r²SCAN predicts that orthorhombic dicobalt germanide in Pnma, #62 (remark: doubtful) has a mean atomic volume of 11.4 A^3/atom.
GLLB-SC predicts that orthorhombic Cd₂ZnF₆ in Immm, #71 has an electron band mass of 0.47 m_e.
GGA-PBE gives hexagonal Ni₆B₂Pb₅ in P-62m, #189 a largest local magnetic moment (spin contribution) of 0.000 Bohr magnetons.
RPBE gives a 2D form of GeSb₂SeTe₃ (-2.4% biaxial strain in its plane) an electron band mass of 0.24 m_e.
GGA-PBE gives Nb2CN in P-3m1 (+2% biaxial strain in the (0001) plane) a mean density of states in a window of roughly ±0.2 eV centred on EF of 0.482 states/eV per atom, a strain energy of 16.16 meV per atom and a mean in-plane stress σ∥ (positive = tensile) of 11.74 GPa.
GGA-PBEsol gives rhombohedral SrCeH₆ in R-3m, #166 (+1.12% shear strain between [0001] and [1-100]) a net magnetization of 0.02 Bohr magnetons per atom.
vdW-DF-cx gives B2 RuAl in Pm-3m a mean atomic volume of 13.4 A^3/atom. Experimentally, it has a volume of 13.39 Å³/atom (diffraction).
PET-MAD-S 1.6 (machine-learned potential) predicts that tetragonal lead titanate (-0.8% biaxial strain in the (001) plane) (remark: without LO-TO splitting) has a highest Γ-point phonon frequency of 720 1/cm. When unstrained PbTiO3 (tetragonal, P4mm) is measured, the highest zone-centre phonon is 794 cm⁻¹ (single crystal, A1(LO3) mode, Raman).
GGA-PBEsol gives SD-Li₂PNO₂ a lowest ω_opt(Γ) (< 0 if imaginary) of 195.3 1/cm, an average high-frequency dielectric constant of 3.027 and a long-wavelength index of refraction (isotropic average) of 1.740.
LDA gives orthorhombic ordered TiSi₀.₇₅Ge₀.₂₅ in Cmmm, #65 a theoretical bandgap energy of 0.00 eV.
r2SCAN+rVV10 gives orthorhombic Pb₃ZrTi₂O₉ in Cmmm, #65 (at 2 GPa) a harmonic mean of the directional hole effective masses of 0.485 m_e.
GGA-PBE predicts that tetragonal KAg₂AsO₄ in I-42m, #121 has a theoretical bandgap energy of 0.18 eV.